Simulation summary

| Compound | Space group | Case | Functional | Calculated E<sub>gap</sub> [eV] | measured |
|---|---|---|---|---|---|
| orthorhombic BaCdO<sub>2</sub> | Cmcm | start: HSE06 | G0W0@HSE06 with spin-orbit coupling | 3.11 | - |
| RbAg3Nb4O12 | Pm | - | r²SCAN | 2.24 | - |
| orthorhombic KAuTe | Pmma | - | HSE | 2.13 | - |
| zircon-type ScPO<sub>4</sub> | - | - | HSE | 6.75 | optical gap = 7.5 eV (powder, exciton peak in VUV luminescence excitation spectrum) |
| YMgPS | P3m1 | - | GW (G0W0@r²SCAN) | 2.60 | - |
| AlSeF | P-6m2 | - | HSE | 1.92 | - |
| rhombohedral Rb<sub>2</sub>UTiO<sub>6</sub> | R3m | - | HSE | 3.46 | - |
| monoclinic ZrPoTe<sub>2</sub>Cl<sub>6</sub> | P2 | - | HSE06+D3 | 1.99 | - |